K2NiF4-type Ca2SiO4 (I4/mmm), -1% biaxial strain in the (110) plane / PBEsol / V/N: 10.4 Å3/atom; vs experiment: unstrained Ca2SiO4 (P21/c): volume = 12.37 Å³/atom (diffraction)
ordered MgS0.2Te0.8 (I4/mmm) / PET-MAD-S 1.6 (machine-learned potential) / formation energy: -1.09 eV/atom
ordered PdNiSi0.5Ge1.5 (Pm), biaxial ε∥ = +2%, (001) plane / PBEsol / V/N: 14.4 Å3/atom
YBi2 (Cmce), [001]–[100] shear strain: +3.6% / rSCAN / calculated E_gap: 0.00 eV
AgCu3In2 (Amm2) / PBEsol / formation energy: 0.05 eV/atom
PbHgSe2, two-dimensional crystal, under an in-plane biaxial strain of -0.75% / r2SCAN / average electron effective mass: 0.08 mₑ
ordered PdNiSn0.5Si1.5 (Pm) / PBEsol / V/N: 14.7 Å3/atom
beta-BiI (C2/m) / GW (G0W0@PBE) (remark: doubtful: the step to a band edge, which was taken from another method's bands, may not hold here) / calculated E_gap: 1.36 eV; vs experiment: band gap = 0.12 eV (at 316 K, by angle-resolved photoemission, on a single crystal)
GST124, two-dimensional crystal, under an in-plane biaxial strain of -1% / HSE06 (remark: doubtful) / ionization energy: 4.61 eV
zirconium dihydride (Fm-3m), in the TiH2 lattice / r2SCAN / DOS near EF (about ±0.2 eV): 0.347 states/eV per atom / mean Fermi velocity ⟨vF⟩: 3.215 10⁵ m/s / single-crystal elastic constant C11: 212.6 GPa / single-crystal elastic constant C12: 409.5 GPa / single-crystal elastic constant C44: -93.92 GPa
PbGe (F-43m) / PBEsol / DOS near EF (about ±0.2 eV): 0.175 states/eV per atom / mean Fermi velocity ⟨vF⟩: 8.274 10⁵ m/s
Ti2CN (P4/mmm), +1.6% uniaxial strain along [100] / PBEsol / V/N: 9.7 Å3/atom